Crystal & Symmetry & System & measured & Theory & Remark & Result \\
\hline
Bi2Pd4Sr & I4/mcm & Au incorporated on the Pd sublattice (Au_Pd), dopant: Au, 6.25% & - & r2SCAN & - & lattice parameter a 8.391 angstrom; c lattice constant 8.761 angstrom; mean distance between the dopant and its 11 nearest neighbours 3.039 angstrom; relative change in mean atomic volume 1.001 % \\
Ge6Si3C & I-4m2 & B substituting for C, 1 in 5 & - & PBEsol & - & energy of substitution -1.49 eV \\
thortveitite (Sc2Si2O7) & C2/m & Ni substituting for Sc, 1 in 6 & - & DD-r2SCANH & doubtful: the run may have ended in a false, metastable or unconverged electronic or spin state & calculated largest energy gap near the Fermi level 3.658 eV; calculated HOMO-LUMO gap 2.000 eV; total spin moment per cell 1 Bohr magnetons; max. atomic spin moment m_s 1.354 Bohr magnetons \\
CuBa2LiP2 & P-6m2 & Cd incorporated on the Li sublattice (Cd_Li), sublattice concentration 1/4 & - & PBEsol+D3(BJ) & doubtful & total spin moment per cell 0.000 Bohr magnetons; max. atomic spin moment m_s 0.000 Bohr magnetons \\
MnCs3O3 & P1 & neutral vacancy on the Cs sublattice (V_Cs) (5-fold site), 28-site supercell, all Δμ = 0 relative to the elemental phases & - & r2SCAN & - & ΔE_f 1.12 eV \\
SnS & I4/m & (100) surface, 11.1 Å film & bulk SnS (alpha-SnS, orthorhombic Pnma): smallest direct gap 1.3 eV (single crystal, 300 K, spectroscopic ellipsometry) & PBEsol & - & calculated E_g (direct) 1.291 eV \\
TiMo4S8Se2 & - & neutral Se-on-Mo antisite (site 3 of 4) in a sheet, 30-atom cell & - & r2SCAN+SOC & doubtful & electron work function 5.66 eV \\
Al2InNP2 & I-4m2 & neutral Li interstitial defect (Li_i), 30-site supercell, all Δμ = 0 relative to the elemental phases & - & HSE06 & doubtful: it includes the strain energy of another functional's geometry & ΔE_f 0.19 eV \\
SnPtSc2 & P2_1/m & neutral vacancy on the Pt sublattice (V_Pt), 32-atom host supercell & - & r2SCAN & - & density of states within about 0.4 eV of the Fermi energy 0.475 states/eV per atom \\
ordered Cd0.625Hg0.25Zn0.125S & P1 & neutral Hg-on-Cd antisite defect (Hg_Cd) (site 4 of 5), 32-site supercell, all Δμ = 0 relative to the elemental phases & - & PBEsol & - & ΔE_f 0.91 eV \\
Al3RhMg3Si2 & P31m & - & - & BEEF-vdW & - & density of states within about 0.4 eV of the Fermi energy 0.329 states/eV per atom \\
CdZnSeTe & P1 & - & - & PBE0+SOC & - & calculated largest energy gap near the Fermi level 1.893 eV; calculated HOMO-LUMO gap 1.893 eV \\
NbIr8 & I4/mmm & - & - & LDA & doubtful: it includes the strain energy of another functional's geometry & formation energy from the elements -0.23 eV atom⁻¹ \\
SnZnCu2SSe3 & P1 & - & - & HSE06 & - & calculated HOMO-LUMO gap 0.919 eV \\
monoclinic TiNi & - & (001) surface, thickness t = 4.6 Å & - & HSE12s & doubtful: it includes the strain energy of another functional's geometry & surface energy 1.97 J/m^2 \\
BaMg2Bi2 & Fmmm & - & BaMg2Bi2 (P-3m1): volume 33.63 Å³/atom (diffraction) & HSE06 & - & average volume per atom 32.3 Å³/atom \\
Ba2SnBiO6 & Fm-3m & - & - & PBEsol & - & bulk modulus B 133 GPa \\
In2AgNi2 & P3m1 & (11-20) surface, thickness t = 8.6 Å & - & vdW-DF3-opt1 & doubtful & density of states within about 0.2 eV of the Fermi energy 0.634 states/eV per atom \\
AlNi2Mo & P4/mmm & (110) surface, thickness t = 7.6 Å & - & MS-B86bl & doubtful: it includes the strain energy of another functional's geometry & surface energy 2.22 J/m^2 \\
LaAgCu & C2/m & (110) surface, 7.7 Å film & - & WC & - & density of states within about 0.2 eV of the Fermi energy 0.798 states/eV per atom \\
Sr2CaIr & Pnma & neutral Ir vacancy, 32-atom cell & - & r2SCAN & - & density of states within about 0.4 eV of the Fermi energy 0.605 states/eV per atom \\
PtHf6Te2 & P31m & neutral Te-on-Hf antisite defect (Te_Hf) (11-fold site), 27-atom host supercell & - & r2SCAN & - & density of states within about 0.4 eV of the Fermi energy 0.587 states/eV per atom \\
WTiC2 & P31m & (10-10) surface, 5.9 Å film & - & r2SCAN & - & mean NN distance 1.976 angstrom; geometric slab thickness excluding atomic radii 4.931 angstrom; shortest interatomic contact 1.851 angstrom \\
Zr6CN & P-31c & B incorporated on the N sublattice (B_N), sublattice concentration 1/4 & - & SG4 & doubtful: it includes the strain energy of another functional's geometry & energy of substitution 3.51 eV \\
Ga6Y2La & P-31m & - & - & r2SCAN & - & lattice parameter a 7.302 angstrom; c lattice constant 4.268 angstrom \\
BiBa4Se2 & I4_1/amd & La incorporated on the Ba sublattice (La_Ba), sublattice concentration 1/16 & - & r2SCAN+D3(BJ)-ATM & - & density of states within about 0.4 eV of the Fermi energy 0.676 states/eV per atom \\
tantalum arsenide & P6_3/mmc & (10-10) surface, thickness t = 11.6 Å & - & r2SCAN+SOC & - & calculated band gap E_g 0.00 eV \\
Sr2WAgO6 & C2/m & Ca substituting for Sr, 1 in 6 & - & r2SCAN & - & density of states within about 0.4 eV of the Fermi energy 0.223 states/eV per atom \\
IrCr3Hf2 & P6_3/mmc & - & - & PBEsol & - & bulk modulus B 228 GPa \\
calcium oxide & P6_3/mmc & (10-11) surface, thickness t = 8.3 Å & - & r2SCAN & - & IP 5.39 eV \\
AlCuTi4 & P4/mmm & neutral Ti-on-Cu antisite defect (Ti_Cu), 24-atom host supercell & - & r2SCAN & - & average outward breathing displacement of the defect's nearest neighbours 0.026 angstrom; largest displacement magnitude among host-lattice atoms 0.057 angstrom \\
Mg2Mo3O8 & P63mc & Mn substituting for Mo, 1 in 6 & - & PBEsol+SOC & doubtful: a label or description may not fit the structure that was computed & total spin moment per cell 1.001 Bohr magnetons; max. atomic spin moment m_s 1.579 Bohr magnetons; largest single-atom μ_orb (magnitude) 0.008 Bohr magnetons \\